Computed values

* Mg3LaY2Ag3 in Amm2: BEEF-vdW ΔHf -0.25 eV/atom
* monoclinic NiAuTe4 in P2/m, #10, neutral Te vacancy defect (4-fold site), supercell of 24 atoms: r²SCAN largest atomic shift in the host crystal 0.372 Å
* chalcopyrite CuGaS2: TASK computed widest DOS gap near the Fermi level EF 1.850 eV, computed HOMO-LUMO energy gap ΔEHL 1.850 eV [lab value: band gap = 2.43 eV (chalcopyrite)]
* (100) tetragonal ZrTiSi surface in P4/nmm, #129, slab thickness = 3.8 Å: r²SCAN E_surf 2.22 J/m2
* trigonal Y3NiGa3Sn2 in P31m, #157, neutral Ga antisite on the Sn site, supercell of 27 atoms: optPBE-vdW mean density of states in a window of roughly ±0.4 eV centred on EF 0.468 states/eV per atom
* monoclinic CoIrPt4Al8 in C2/m, #12: r²SCAN average volume per atom 14.9 Å^3/atom
* Rh3NiGa2 in P-3m1, (11-20) surface, 6.3 Å film: GGA-PBEsol net magnetization 0.23 μ_B/atom
* monoclinic Pd14PtAu18 in C2/m, #12: GAM mean density of states in a window of roughly ±0.4 eV centred on EF 0.623 states/eV per atom
* rhombohedral CaSnO3 in R-3, #148, Mn at the Sn position, substitution level 1/6: HSE computed widest DOS gap near the Fermi level EF 3.938 eV, computed HOMO-LUMO energy gap ΔEHL 3.938 eV, net μ_spin per cell 3 Bohr magnetons, largest local spin magnetic moment μ_spin 2.851 Bohr magnetons [lab value: undoped CaSnO3 (R-3): band gap = 4.4 eV (powder, optical absorption)]
* trigonal Na2LiCoH6 in P-3m1, #164, neutral O interstitial defect, supercell of 60 atoms: HSE largest atomic shift in the host crystal 1.247 Å
* (10-10) rhombohedral CrIr2Pd surface in R-3m, #166, slab thickness = 7.7 Å: r²SCAN computed band gap 0.00 eV
* monoclinic Na2Te3Mo3O16 in C2, #5, neutral O vacancy defect (site 6 of 8), 24-atom cell, μi = μi(pure element): r²SCAN defect formation energy 3.02 eV
* Ca3Cu4Ga4 in I-43m, (001) surface, 11.1 Å film: GGA-PBEsol E_surf 1.33 J/m2
* monoclinic TeSe2 in C2, #5, two-dimensional (2D) nanosheet, number of layers: 3: r²SCAN+D3(BJ)+SOC computed smallest direct gap 1.327 eV
* orthorhombic Hf5ZrMnZn5 in Imm2, #44: r²SCAN+rVV10 mean density of states in a window of roughly ±0.4 eV centred on EF 0.443 states/eV per atom
* RbFe2Te3 in C2221: HSE (remark: doubtful: the cells may differ in a second way, such as a distortion that only some of them made, so their differences needn't come from the stated change) mean density of states in a window of roughly ±0.4 eV centred on EF 0.129 states/eV per atom
* orthorhombic SrCu2O3 in Cmmm, #65, Ta at the Sr position, substitution level 1/6: r²SCAN mean density of states in a window of roughly ±0.4 eV centred on EF 0.327 states/eV per atom
* Sc3CoIn2 in P4/mmm, (110) surface, 9.0 Å film: r²SCAN average nearest-neighbour interatomic distance 2.869 Å, geometric slab thickness excluding atomic radii 7.069 Å, shortest interatomic distance 2.538 Å
* (010) monoclinic Cu2CdIn2Se5 surface in Cm, #8, slab thickness = 8.3 Å: HSE VBM depth below vacuum 5.58 eV
* Ca2ZnGa3Al4 in P-4m2, neutral Al-on-Ga antisite (4-fold site), 30-atom cell, from the pure elements: HSE (remark: doubtful: it includes the strain energy of another functional's geometry) defect formation energy 0.20 eV
* monoclinic ordered RbLiZnTe0.5S1.5 in C2, #5: GGA-PBEsol (remark: doubtful: it relaxed to a cell whose proportions differ from the given one's by over 8%) directionally averaged hole effective mass (harmonic mean) 0.674 m_0, energy relative to the composition-weighted average of RbLiZnTe2 and RbLiZnS2 in their I-4m2 forms 22.66 meV/atom
* chalcopyrite ZnGeP2 in I-42d, #122, As at the Zn position, substitution level 1/8: r²SCAN+rVV10 energy of substitution 3.45 eV
* tetragonal Ba2CuTeO6 in I4/mmm, #139, Se at the Te position, substitution level 1/4: TM net μ_spin per cell 3.955 Bohr magnetons, largest local spin magnetic moment μ_spin 0.634 Bohr magnetons
* monoclinic Y4AsP2Se in P2/m, #10, Te at the Se position, substitution level 1/4: GAM mean density of states in a window of roughly ±0.4 eV centred on EF 0.238 states/eV per atom